First-principles data

1. O2Zr (space group Pca2_1, orthorhombic), -3% biaxial strain in the (010) plane: PET-MAD-S 1.6 (machine-learned potential) total energy per atom referenced to zero strain 25.18 meV per atom, mean in-plane normal stress in the tension-positive convention -12.12 GPa
2. Ba2BiCa2PS (space group I4mm, tetragonal): vdW-DF (remark: doubtful: it includes the strain energy of another functional's geometry) formation enthalpy -1.47 eV atom⁻¹
3. Bi3Pd8SbSr4 (space group Fmm2, orthorhombic): r²SCAN volume 24.4 Å^3/atom
4. brannerite-type O6V2Zn: r²SCAN a-axis lattice constant 9.259 Å, b-axis length 3.496 Å, ρ 4.432 g cm⁻³, average nearest-neighbor distance 1.746 Å, conventional-cell β 112.0 deg, largest O–ligand distance in the first coordination shell 1.844 Å; vs measured: a = 9.265, b = 3.524, c = 6.589 Å (monoclinic ambient phase, 300 K, powder XRD, on the paper's own axes); O6V2Zn (C2): density = 4.38 g/cm³ (single crystal, X-ray density)
5. BrLiO2 (space group P4_2/ncm, tetragonal): HSE06+D3 calculated Eg (direct) 3.171 eV
6. F4OTc (space group C2/c, monoclinic): r2SCAN+rVV10 ρ 3.962 g cm⁻³, average nearest-neighbor distance 1.779 Å, a-axis lattice constant 18.04 Å, b-axis length 5.467 Å, cell parameter along the c axis 14.14 Å, conventional-cell β 114.1 deg; vs measured: F4OTc (P63/m): density = 3.42 g/cm³ (single crystal, trimeric form, X-ray density, X-ray diffraction)
7. MgIr2Sn2 (space group P-3m1): OFR2 D(E) averaged from about 0.2 eV below to about 0.2 eV above EF 0.392 states/eV per atom
8. TiCuAl2 (space group P4/mmm): M06-SX D(E) averaged from about 0.2 eV below to about 0.2 eV above EF 0.261 states/eV per atom, average vF 7.422 10⁵ m/s
9. PtCo3 (space group Pm-3m), -0.8% biaxial strain in the (110) plane: r2SCAN+SOC net magnetization 1.55 μB/atom
10. Ga4AlSb5 (space group Cm), +0.75% uniaxial strain along [0001]: r²SCAN largest Ga–ligand distance in the first coordination shell 2.672 Å, average strain perpendicular to the loading direction -0.141 %
11. Y3ScO6 (space group R3), -0.8% uniaxial strain along [0001]: GGA-PBEsol (remark: doubtful) harmonic average of the effective mass of holes over crystal directions 2.702 m₀
12. Fe3Ir3Pd (space group Cmcm, orthorhombic), at 9 GPa: TM net magnetization 0.00 μB/atom